First-principles data

BiRuO3 in R3c, +0.8% equibiaxial strain in (0001)
functional: LDA
DOS near EF (about ±0.2 eV): 0.625 states/eV per atom
energy relative to the unstrained structure: 1.980 meV/atom
average of the two in-plane principal stresses (tension taken as positive): 3.259 GPa

Sn2AsBr in Amm2, +1.5% strain applied along the [100] axis
functional: rev-vdW-DF2
remark: doubtful
DOS near EF (about ±0.2 eV): 0.116 states/eV per atom

Re3Mn3In2C2 in Pmmm
functional: r²SCAN
remark: not the ground state
DOS near EF (about ±0.2 eV): 0.458 states/eV per atom
spin polarization ratio near the Fermi energy: -42.70 %
maximum local spin moment: 3.095 Bohr magnetons

FeNbSe4 in P-6m2, under biaxial strain of +2.4% in the (0001) plane, other dimensions fixed
functional: rev-vdW-DF2
DOS near EF (about ±0.2 eV): 0.758 states/eV per atom
spin polarization ratio near the Fermi energy: -19.55 %
maximum local spin moment: 1.711 Bohr magnetons
energy relative to the unstrained structure: 11.85 meV/atom
average of the two in-plane principal stresses (tension taken as positive): 3.821 GPa

Hg in P6/mmm
functional: WC
remark: doubtful
DOS near EF (about ±0.2 eV): 0.183 states/eV per atom

SrMg in Pm-3m
functional: r2SCAN+D4
DOS near EF (about ±0.2 eV): 0.872 states/eV per atom
average vF: 5.213 10⁵ m/s

SnPb3CGe3 in Cm
functional: r²SCAN
remark: doubtful
DOS near EF (about ±0.2 eV): 0.102 states/eV per atom

InGa2SbBi2 in P3m1, +0.75% equibiaxial strain in (0001)
functional: r²SCAN
DOS near EF (about ±0.2 eV): 0.053 states/eV per atom
energy relative to the unstrained structure: 0.930 meV/atom
average of the two in-plane principal stresses (tension taken as positive): 0.667 GPa

Ru
functional: PBEsol
DOS near EF (about ±0.2 eV): 0.789 states/eV per atom
isotropic shear modulus μ (Hill approximation): 221.0 GPa
aggregate Young's modulus Y (VRH): 547.5 GPa
c11: 635.0 GPa
c12: 198.9 GPa
c13: 189.9 GPa
lab value: shear modulus = 170 GPa (hcp, 298 K, annealed), Young's modulus = 414 GPa (annealed), C11 = 576.3 GPa (hexagonal, single crystal, 293 K, ultrasonic), C12 = 188 GPa (hcp, 300 K), C13 = 168 GPa

NbN in P6_3mc
functional: optB86b-vdW
DOS near EF (about ±0.2 eV): 0.292 states/eV per atom
average vF: 3.197 10⁵ m/s

InGaP2 in Pmmn
functional: PBEsol
DOS near EF (about ±0.2 eV): 0.407 states/eV per atom

TiMoSe2Te2, sheet, on the lattice of WMoSe2Te2
functional: PBE
DOS near EF (about ±0.2 eV): 0.615 states/eV per atom

BaHg in Pm-3m
functional: MS2
DOS near EF (about ±0.2 eV): 0.736 states/eV per atom
average vF: 6.309 10⁵ m/s

VSnS3Se in P3m1
functional: PBEsol
DOS near EF (about ±0.2 eV): 0.256 states/eV per atom
spin polarization ratio near the Fermi energy: 83.20 %
maximum local spin moment: 1.082 Bohr magnetons

TaWSe2Te2 in P-6m2, 4 GPa
functional: PBE
DOS near EF (about ±0.2 eV): 0.509 states/eV per atom

HfZr3N4 in C2/m, +2.4% [010] uniaxial strain, lateral dimensions fixed
functional: r²SCAN
DOS near EF (about ±0.2 eV): 0.315 states/eV per atom
energy relative to the unstrained structure: 9.427 meV/atom
σ (uniaxial, tension positive): 10.54 GPa

Ni3Au3Sn2 in R-3m
functional: r²SCAN
DOS near EF (about ±0.2 eV): 0.446 states/eV per atom

B2 MgAg in Pm-3m
functional: LAK
DOS near EF (about ±0.2 eV): 0.278 states/eV per atom
average vF: 13.21 10⁵ m/s

NbTaGe2 in Pmm2
functional: PBE
DOS near EF (about ±0.2 eV): 0.375 states/eV per atom
average vF: 6.308 10⁵ m/s

Ni3Sn2Sb2 in C2/m, -1.5% strain applied along the [001] axis
functional: LDA
DOS near EF (about ±0.2 eV): 0.403 states/eV per atom
energy relative to the unstrained structure: 1.527 meV/atom
σ (uniaxial, tension positive): -1.905 GPa

Ti2MoNbRu4 in Pmmm, under biaxial strain of -3.6% in the (100) plane, other dimensions fixed
functional: r²SCAN
DOS near EF (about ±0.2 eV): 0.686 states/eV per atom
energy relative to the unstrained structure: 75.51 meV/atom
average of the two in-plane principal stresses (tension taken as positive): -24.65 GPa

B2 CaHg
functional: PBEsol
DOS near EF (about ±0.2 eV): 0.558 states/eV per atom
average vF: 7.893 10⁵ m/s
isotropically averaged Drude plasma energy: 6.392 eV
product of resistivity and electron mean free path, averaged over directions: 10.60 10⁻¹⁶ Ω m²

Pb2CuCdO4 in P4/mmm, 3 GPa
functional: LDA
DOS near EF (about ±0.2 eV): 0.114 states/eV per atom

CoPt2NiSi4 in Pm, 3 GPa
functional: LDA
DOS near EF (about ±0.2 eV): 0.290 states/eV per atom

CoNiPCl in P3m1
functional: LDA
remark: doubtful
DOS near EF (about ±0.2 eV): 0.479 states/eV per atom
spin polarization ratio near the Fermi energy: -35.31 %

TaN in P-6m2, on the lattice of WN
functional: PBEsol
DOS near EF (about ±0.2 eV): 0.033 states/eV per atom

PbGe7 in Pmm2, +1.5% shear strain between [100] and [010]
functional: r²SCAN
DOS near EF (about ±0.2 eV): 0.039 states/eV per atom
energy relative to the unstrained structure: 0.541 meV/atom
shearing stress (τ): 0.466 GPa

Pd, 7.5 GPa
functional: revPBE
DOS near EF (about ±0.2 eV): 2.033 states/eV per atom
average vF: 3.054 10⁵ m/s

AuAlSSe in Pmn2_1
functional: PBE
DOS near EF (about ±0.2 eV): 0.192 states/eV per atom

HfVS4, ultrathin sheet, uniaxially strained in-plane by +1.6%, normal to a shortest lattice vector
functional: PBEsol
DOS near EF (about ±0.2 eV): 0.456 states/eV per atom
spin polarization ratio near the Fermi energy: 81.87 %
maximum local spin moment: 0.987 Bohr magnetons
energy relative to the unstrained structure: 1.771 meV/atom
2D uniaxial stress σ (positive in tension): 1.165 N/m

Pt3SSe5 in R3, +3% equibiaxial strain in (0001)
functional: LDA
remark: doubtful
DOS near EF (about ±0.2 eV): 0.237 states/eV per atom

ScRuP in P-62m, -2% equibiaxial strain in (0001)
functional: LDA
DOS near EF (about ±0.2 eV): 0.339 states/eV per atom